Calculated properties

| Formula | Space group | Case | Functional | Remark | Result | experimental value |
|---|---|---|---|---|---|---|
| As2 Cd1 O7 Zn1 | Cc | - | r2SCAN meta-GGA | - | calculated density 5.169 g/cc; length of lattice vector a 6.900 angstrom; b 8.792 angstrom; c-axis lattice parameter 9.595 angstrom; ∠(a, c) of the conventional cell 104.0 °; Zn–neighbour distance averaged over the 5 closest atoms 2.067 angstrom | - |
| bcc tantalum | - | - | DFT-LDA | - | atomic volume 17.1 Å3/atom | volume = 18.06 Å³/atom (diffraction) |
| carbon ditelluride | Pa-3 | - | DFT-LDA | - | atomic volume 30.7 Å3/atom | - |
| Cu1 Na1 S1 | P63/mmc | - | DFT (PBEsol) | - | elastic tensor component C13 19.23 GPa; elastic tensor component C33 49.52 GPa; elastic tensor component C44 17.39 GPa; isotropic Poisson ratio (VRH) 0.274; longitudinal acoustic velocity (polycrystalline average) 4.903 km/s; S-wave velocity of the polycrystalline material 2.738 km/s | - |
| Hg1 Mg3 Se4 | P-43m | - | DFT-LDA | - | min. optical phonon freq. at Γ (imag. as negative) 39.81 cm⁻¹ | - |
| half-Heusler LiCaP | - | - | DD-r²SCANH | - | calculated VBM–CBM gap 3.02 eV | - |
| KRb3Ge2As4 | Cm | - | PET-MAD-S 1.6 (machine-learned potential) | - | B0 21 GPa | - |
| HfMo3Se2Te6 | P3m1 | - | r²SCAN+rVV10 | - | calculated VBM–CBM gap 0.00 eV | - |
| In1 Pd3 | Pm-3m | -0.75% biaxial strain in the (111) plane | r2SCAN meta-GGA | - | atomic volume 15.9 Å3/atom | - |
| magnesium metastannate | P21/m | on the lattice of MgGeO3 | HSE06+D3 | - | min. optical phonon freq. at Γ (imag. as negative) 37.28 cm⁻¹ | - |
| Ni2 O8 V2 Zn1 | Cmce | - | r²SCAN+rVV10 | doubtful | average electron effective mass 4.91 m_0 | - |
| Au2 Ga2 Se1 Te3 | C2 | - | DFT (PBEsol) | - | Voigt–Reuss–Hill shear modulus 19.97 GPa; Young's modulus (Voigt–Reuss–Hill average) 53.65 GPa; isotropic Poisson ratio (VRH) 0.343; longitudinal acoustic velocity (polycrystalline average) 3.375 km/s; S-wave velocity of the polycrystalline material 1.649 km/s; Debye temperature derived from elastic moduli 181.3 K | - |
| Nb1 Ni3 Pt6 Sc2 | C2/m | - | DFT-LDA | doubtful: it includes the strain energy of another functional's geometry | alloy formation enthalpy from the P4/mmm parent compounds ScPt2Ni and NbPt2Ni -81.19 meV atom⁻¹ | - |
| beta-molybdenum digermanide | I4/mmm | -1.6% uniaxial strain along [001] | HSE06 hybrid DFT | - | min. optical phonon freq. at Γ (imag. as negative) 189.1 cm⁻¹ | - |
| As1 Ga1 In4 P4 | Imm2 | - | r2SCAN meta-GGA | - | reciprocal of the direction-averaged inverse hole effective mass 0.162 m_0 | - |
| Mg3Zn2O5 | I4/mmm | at 6 GPa | GW (G₀W₀@PBEsol) | - | calculated direct band gap 5.369 eV | - |
| Cs2 K1 Rb1 S2 | P-4m2 | - | r2SCAN meta-GGA | - | calculated VBM–CBM gap 2.28 eV | - |
| Al1 Mo1 Ni2 | P4/mmm | - | DFT (PBEsol) | doubtful | mean carrier speed at the Fermi energy 3.395 10⁵ m/s | - |
| S2 Se4 Sn2 Zr1 | P3m1 | - | HSE12s | - | calculated VBM–CBM gap 1.16 eV | - |
| F6 Hf1 Mg1 | R-3 | - | DFT (PBEsol) | - | elastic tensor component C33 91.02 GPa; elastic tensor component C44 58.87 GPa; isotropic Poisson ratio (VRH) 0.235; longitudinal acoustic velocity (polycrystalline average) 5.019 km/s; S-wave velocity of the polycrystalline material 2.954 km/s; Debye temperature derived from elastic moduli 388.5 K | - |
| Re1 Ti2 | P-3m1 | - | PET-OMAD-S (machine-learned potential) | - | formation energy -0.30 eV per atom | - |
| β-TaNO | - | - | PET-OMAD-S (machine-learned potential) | - | B0 280 GPa | - |
| chalcopyrite AuInTe2 | - | - | PBEsol+D3 | - | atomic volume 32.5 Å3/atom | - |
| Bi1 Hg1 Li1 Mg1 | F-43m | - | DFT-LDA | - | formation energy -0.38 eV per atom | - |
| hexagonal diamond silicon | P63/mmc | +4.5% shear strain between [1-100] and [0001] | DFT (PBEsol) | - | min. optical phonon freq. at Γ (imag. as negative) 92.86 cm⁻¹ | - |
| Co1 Ga1 Hf1 Mg1 | F-43m | - | RPA@r²SCAN | - | formation energy -0.19 eV per atom | - |
| Al3 As1 P1 Sb1 | Cm | - | HSE06 hybrid DFT | - | formation energy -0.49 eV per atom | - |
| A15 Ta3Au | - | -1% biaxial strain in the (001) plane | HSE06 hybrid DFT | - | atomic volume 17.5 Å3/atom | unstrained Ta3Au (Pm-3n): volume = 17.78 Å³/atom (diffraction) |
| Hf2N2Se | P63/mmc | - | r2SCAN meta-GGA | - | formation energy -1.90 eV per atom | - |
| Mo1 Nb1 Si8 W2 | Cmmm | - | HISS | - | average DOS within approximately ±0.4 eV of the Fermi level 0.163 states/eV per atom | - |
| Nb8 Ta1 W3 | C2/m | - | SevenNet-l3i5 (machine-learned potential) | - | atomic volume 17.9 Å3/atom | - |
| B1 N3 Ti4 | Pm-3m | - | DFT-LDA | - | min. optical phonon freq. at Γ (imag. as negative) 280.4 cm⁻¹ | - |